DFT results

RhV [Cmmm, #65]
functional: PET-OMat-S (machine-learned potential)
mean atomic volume: 13.7 A^3/atom
experimental value: RhV (P4/mmm): volume 13.58 Å³/atom (diffraction)

Hg₂CdMgTe₄ [P3m1, #156]
functional: HSE06
electron effective mass: 0.06 m₀

WIn₂O₆ [I4̄2m, #121]
functional: LDA
B_0: 161 GPa

Sn₂ZnSe₃ [I4/mmm, #139]
functional: PET-OMat-S (machine-learned potential)
remark: without LO-TO splitting
ω_max(Γ): 196 cm^-1

MnWB [P4/mbm]
functional: HISS
remark: doubtful
shear modulus (VRH average): 146.1 GPa
E_Hill: 351.1 GPa
second-order elastic constant C11: 502.5 GPa
second-order elastic constant C12: 130.8 GPa
second-order elastic constant C13: 54.30 GPa
second-order elastic constant C33: 335.2 GPa

Au₂Sb₃ [P6₃/mmc, #194]
functional: PBEsol
minimum optical phonon frequency ω_min at the Γ point (imaginary modes negative): 26.79 cm^-1

CaGa4O7 [C2/c], +1.5% uniaxial strain along [010], other dimensions held
functional: r²SCAN
strain-induced change in total energy: 1.523 meV atom⁻¹
σ (uniaxial, tension positive): 2.612 GPa

Ag₂CoSc₃ [Cmmm, #65]
functional: PBEsol
density of states N(E) averaged over approximately E_F ± 0.4 eV: 0.783 states/eV per atom